Computed values

At the r2SCAN+rVV10 level, GeBi₄Te₇ (P-3m1) (uniaxial [11-20] strain of -0.8%) shows a lattice constant c of 24.49 Å, a crystal density of 7.470 g/cc, an average nearest-neighbor distance of 3.053 Å, a d_min(Te–first shell) of 2.998 Å, a longest Te bond length in the first coordination shell of 3.263 Å and an average lateral strain of 0.255 %. In the lab, unstrained GeBi4Te7 (GeSb4Te7 type, trigonal, P-3m1) shows c = 23.925 Å. In the lab, unstrained GeBi4Te7 (hexagonal, P-3m1) shows a density of 7.61 g/cm³.

According to HSE06, YScCS (R3m) has a softest optical mode frequency at q = 0 (negative if unstable) of 167.6 1/cm.

According to r2SCAN+rVV10, Sn₆SiS₄O₄ (F-43m) has a formation energy of -1.04 eV per atom.

According to PBEsol, HfV₂PtS₈ (C2/m) has a mean distance d_avg of the 6 nearest atoms from the V site of 2.364 Å.

According to HSE06, anatase-type SnO2 (I41/amd) has a theoretical VBM–CBM gap of 3.47 eV. In the lab, SnO2 (rutile, P42/mnm) shows a band gap of 3.8 eV (powder, UV-vis-NIR diffuse reflectance).

According to r2SCAN+rVV10, GaBNAs (P-6m2) (+1% equibiaxial strain in (0001)) has a mean atomic volume of 16.4 Å³ per atom.

At the r2SCAN+D3(BJ)+SOC level, 2H-VSe2 (P63/mmc) shows a theoretical VBM–CBM gap of 0.15 eV.

According to rev-vdW-DF2, alpha-N (Pa-3) has a theoretical minimum direct band gap of 7.300 eV. In the lab, N2 (Pa-3) shows an optical gap of 8.5 eV (film, 6 K, VUV absorption).

According to r2SCAN, Al₂CO (P-4m2) (remark: without LO-TO splitting) has a highest phonon wavenumber at q = 0 (without LO–TO splitting) of 817 1/cm.

According to LDA+SOC, Mo₃S₂Se₂Te₂ (P3m1) (remark: doubtful: it includes the strain energy of another functional's geometry) has a formation energy of -0.45 eV per atom.

At the LDA level, Zr₂CSi (Pmn2₁) shows a theoretical VBM–CBM gap of 0.00 eV.

At the HSE06 level, Nb₂Cu (I4/mcm) shows a mean atomic volume of 16.0 Å³ per atom.

According to BEEF-vdW, ScPtPdIn (F-43m) has a formation energy of -0.87 eV per atom.

At the HSE06 level, Co₂SbAsS₂ (P2₁) (uniaxial [001] strain of +2%) (remark: without LO-TO splitting) shows a highest phonon wavenumber at q = 0 (without LO–TO splitting) of 398 1/cm.

According to r2SCAN, fergusonite LuTaO₄ (C2/c) has a static relative permittivity of 19.2. Experimentally, LuTaO4 (M'-type fergusonite, P2/a, P2/c) has a static permittivity of 16.2 (ceramic, 300 K, infrared reflectivity fit).

At the optPBE-vdW level, Mo2P3 (P-6m2) shows a mean atomic volume of 16.0 Å³ per atom.